First-principles data

zinc-blende boron monophosphide | MS2 | mean atomic volume: 12 Å³ per atom; vs measured: volume 11.77 Å³/atom (diffraction)
Al2TaTi [No. 139] | PET-OMAD-S (machine-learned potential) | E_f: -0.3 eV atom⁻¹
B3 aluminium arsenide, -0.75% (110) biaxial strain | GW (G0W0@LDA) | calculated E_g (direct): 2.593 eV; vs measured: unstrained AlAs (F-43m): smallest direct gap 3.1 eV (0 K, at zone centre)
titanium orthosilicate [No. 119], [110] axis strained uniaxially by +1.2% | PBEsol | average transverse strain: -0.403 %
rock-salt LiBr [Fm-3m] | PET-OMAD-S (machine-learned potential) | mean atomic volume: 20 Å³ per atom; vs measured: volume 20.81 Å³/atom (diffraction)
copper scandium oxide [No. 166], lattice fixed to that of CuInO2 | WC | calculated E_gap: 2.3 eV; vs measured: unstrained CuScO2 (3-layer polytype, R-3m): optical gap 3.88 eV (powder, UV-vis absorption spectra)
Al6NbTa [No. 65] | r²SCAN | mean atomic volume: 16 Å³ per atom
YRbS2 [No. 166] | HSE06@PBE | calculated E_g (direct): 4.058 eV
SrSe [Fm-3m], on the lattice of SrS | GW (G0W0@PBE) | calculated E_g (direct): 3.792 eV; vs measured: unstrained SrSe (NaCl structure, Fm-3m): smallest direct gap 4.47 eV (2 K, at X)
CsCl-type CdLa [No. 221], under 2 GPa pressure | revTPSS | mean atomic volume: 28 Å³ per atom; vs measured: CdLa (Pm-3m) at ambient pressure: volume 29.66 Å³/atom (diffraction)
Mo3Al5 [P4/mmm] | PBEsol | lowest Γ-point phonon frequency excluding acoustic modes (imaginary reported as negative): 95.28 1/cm
cubic ceric oxide, -1.5% (001) biaxial strain | PBEsol (remark: doubtful) | directionally averaged hole effective mass (harmonic mean): 1.330 mₑ